Q: What does GGA-PBE give for GaSc₂YN₄ (P4/mmm, No. 123)?
A: The cell parameter a is 3.292 Å, the cell length c is 8.957 Å, the calculated density is 5.210 g/cm^3, the mean distance to the closest neighbouring atom is 2.144 Å, the distance from scandium to the closest atom in its first coordination shell is 2.086 Å and the distance from scandium to the furthest atom in its first coordination sphere is 2.393 Å.

Task: estimate the GGA-PBE result for LiNiO6Cl (P312).
Answer: cell parameter a 4.683 Å, cell length c 4.724 Å, calculated density 3.648 g/cm^3, mean distance to the closest neighbouring atom 1.768 Å, distance from lithium to the closest atom in its first coordination shell 2.222 Å and distance from lithium to the furthest atom in its first coordination sphere 2.222 Å

Q: What does GGA-PBE give for Co₃Dy₂Si₅ (C2/c, No. 15)?
A: The cell parameter a is 10.75 Å, the unit cell dimension b is 11.41 Å, the cell length c is 5.497 Å and the β (conventional cell) is 118.7 deg.
When it is measured, a = 10.725, b = 11.41, c = 5.474 Å (diffraction, on the paper's own axes).

Q: What does r²SCAN give for TiZrBa₂O₆ (P4/mmm, No. 123)?
A: The cell parameter a is 4.120 Å, the cell length c is 8.170 Å, the calculated density is 6.103 g/cm^3, the mean distance to the closest neighbouring atom is 2.182 Å, the distance from zirconium to the closest atom in its first coordination shell is 2.060 Å and the distance from zirconium to the furthest atom in its first coordination sphere is 2.140 Å.

Task: estimate the GGA-PBEsol result for Al₂Mg₃O₆ (R3m, No. 160) (under 8 GPa).
Answer: cell parameter a 3.102 Å, cell length c 39.79 Å, calculated density 3.349 g/cm^3, mean distance to the closest neighbouring atom 1.892 Å, distance from magnesium to the closest atom in its first coordination shell 1.897 Å and distance from magnesium to the furthest atom in its first coordination sphere 1.939 Å

Q: What does GGA-PBEsol give for SnGe₂Si₃N₈ (C2, No. 5) (under biaxial strain of -2% in the (001) plane)?
A: The cell parameter a is 9.290 Å, the unit cell dimension b is 6.664 Å, the cell length c is 6.591 Å, the calculated density is 5.102 g/cm^3, the mean distance to the closest neighbouring atom is 1.758 Å and the distance from tin to the closest atom in its first coordination shell is 1.961 Å.

Q: What does PBE+U give for Mn₃PrB₄O₁₂ (R32, No. 155)?
A: The cell parameter a is 9.730 Å and the cell length c is 7.856 Å.

Q: What does GGA-PBE give for beta-VLi₃O₄?
A: The cell parameter a is 6.349 Å, the unit cell dimension b is 5.473 Å, the cell length c is 5.003 Å, the calculated density is 2.594 g/cm^3 and the mean distance to the closest neighbouring atom is 1.821 Å.
In the lab, it shows a = 6.326, b = 5.446, c = 4.947 Å (diffraction, on the paper's own axes).

Q: What does r2SCAN+rVV10 give for MoW₂TaS₈ (Pmm2, No. 25)?
A: The cell parameter a is 3.217 Å, the unit cell dimension b is 12.30 Å, the cell length c is 5.577 Å, the calculated density is 6.778 g/cm^3, the mean distance to the closest neighbouring atom is 2.417 Å and the distance from tungsten to the closest atom in its first coordination shell is 2.417 Å.

Q: What does GGA-PBE give for ordered Hf₀.₈Zr₀.₂N (Immm, No. 71)?
A: The cell parameter a is 3.219 Å, the unit cell dimension b is 4.554 Å, the cell length c is 16.13 Å, the calculated density is 12.29 g/cm^3 and the mean distance to the closest neighbouring atom is 2.266 Å.

Task: estimate the GGA-PBEsol result for NbTiN₂ (C2/m, No. 12) (under biaxial strain of -3% in the (001) plane).
Answer: cell parameter a 12.84 Å, unit cell dimension b 2.933 Å, cell length c 6.230 Å, calculated density 7.318 g/cm^3, mean distance to the closest neighbouring atom 2.076 Å and distance from titanium to the closest atom in its first coordination shell 2.038 Å

Q: What does GGA-PBE give for KNbO3 (P4mm)?
A: The cell parameter a is 3.994 Å, the calculated density is 4.453 g/cm^3 and the mean distance to the closest neighbouring atom is 2.099 Å.
In the lab, it shows a = 3.997 Å (tetragonal perovskite). In the lab, KNbO3 (orthorhombic, Amm2) shows a density of 4.617 g/cm³.

Task: estimate the GGA-PBEsol result for PbLi₈O₆ (R3̄, No. 148) (+0.8% uniaxial strain parallel to [0001]).
Answer: cell parameter a 5.525 Å, cell length c 15.77 Å, calculated density 4.286 g/cm^3, mean distance to the closest neighbouring atom 1.931 Å, distance from oxygen to the closest atom in its first coordination shell 1.876 Å and distance from oxygen to the furthest atom in its first coordination sphere 2.202 Å
Experiment gives unstrained PbLi8O6 (R-3) a = 5.543, c = 15.63 Å (diffraction).

Q: What does GGA-PBE give for 2D layered Cs₃Sb₂I₉ (under biaxial strain of +0.8% in the (0001) plane)?
A: The cell parameter a is 8.733 Å, the cell length c is 10.58 Å, the calculated density is 4.239 g/cm^3, the mean distance to the closest neighbouring atom is 3.272 Å, the distance from iodine to the closest atom in its first coordination shell is 2.916 Å and the distance from iodine to the furthest atom in its first coordination sphere is 3.188 Å.
Measurements on unstrained Cs3Sb2I9 (layered polymorph, P-3m1) find a = 8.407, c = 10.399 Å (300 K, powder XRD).

Q: What does rev-vdW-DF2 give for SnWSe4 (P3m1) (at 4 GPa)?
A: The cell parameter a is 3.566 Å, the cell length c is 11.78 Å, the calculated density is 7.913 g/cm^3, the mean distance to the closest neighbouring atom is 2.618 Å and the W-site bond length averaged over the 6 nearest neighbours is 2.580 Å.

Q: What does PBE+D3(BJ) give for Te₂As₂S (C2/m, No. 12) (under biaxial strain of -1.2% in the (100) plane)?
A: The cell parameter a is 13.42 Å, the unit cell dimension b is 3.820 Å, the cell length c is 9.517 Å, the calculated density is 5.989 g/cm^3, the mean distance to the closest neighbouring atom is 2.618 Å and the distance from tellurium to the closest atom in its first coordination shell is 2.711 Å.

Q: What does GGA-PBEsol give for Zn6S2Se3Te (P3m1)?
A: The cell parameter a is 3.972 Å, the cell length c is 19.50 Å, the calculated density is 5.116 g/cm^3 and the mean distance to the closest neighbouring atom is 2.402 Å.

Task: estimate the GGA-PBEsol result for AlB₅N₃As₃ (Cm, No. 8).
Answer: cell parameter a 5.333 Å, unit cell dimension b 9.212 Å, cell length c 5.367 Å, calculated density 4.632 g/cm^3, mean distance to the closest neighbouring atom 1.726 Å and β (conventional cell) 109.0 deg

Q: What does GGA-PBEsol give for Ga₄Fe₆Li (R3̄m, No. 166)?
A: The cell parameter a is 4.990 Å, the cell length c is 19.39 Å, the calculated density is 7.398 g/cm^3, the mean distance to the closest neighbouring atom is 2.428 Å, the distance from iron to the closest atom in its first coordination shell is 2.414 Å and the distance from iron to the furthest atom in its first coordination sphere is 2.695 Å.

Q: What does r²SCAN give for Al₃Sc₄N₇ (R3̄m, No. 166)?
A: The cell parameter a is 3.062 Å, the cell length c is 52.14 Å, the calculated density is 4.222 g/cm^3, the mean distance to the closest neighbouring atom is 2.137 Å, the distance from aluminum to the closest atom in its first coordination shell is 2.095 Å and the distance from aluminum to the furthest atom in its first coordination sphere is 2.096 Å.

Q: What does PBE+D3(BJ) give for In₄TeSe₂S (P3m1, No. 156) (ordered, space group P3m1, 25% unlike pairs)?
A: The cell parameter a is 4.065 Å, the cell length c is 16.74 Å, the calculated density is 5.384 g/cm^3 and the mean distance to the closest neighbouring atom is 2.678 Å.

Task: estimate the r²SCAN result for Ca2Cr2O5 (Pbam) (remark: not the ground state).
Answer: cell parameter a 5.348 Å, unit cell dimension b 10.03 Å, cell length c 3.904 Å, calculated density 4.189 g/cm^3, mean distance to the closest neighbouring atom 2.006 Å and distance from oxygen to the closest atom in its first coordination shell 1.868 Å

Q: What does PBE+U give for Rh₅Y₆Gd₂C₁₂ (C2/m, No. 12)?
A: The cell parameter a is 27.96 Å, the unit cell dimension b is 3.592 Å, the cell length c is 7.436 Å and the β (conventional cell) is 93.60 deg.

Q: What does GGA-PBE give for Zn₂MgS₂Se (P3m1, No. 156) (under 2 GPa)?
A: The cell parameter a is 3.934 Å, the cell length c is 9.659 Å, the calculated density is 3.825 g/cm^3, the mean distance to the closest neighbouring atom is 2.366 Å, the distance from selenium to the closest atom in its first coordination shell is 2.437 Å and the distance from selenium to the furthest atom in its first coordination sphere is 2.567 Å.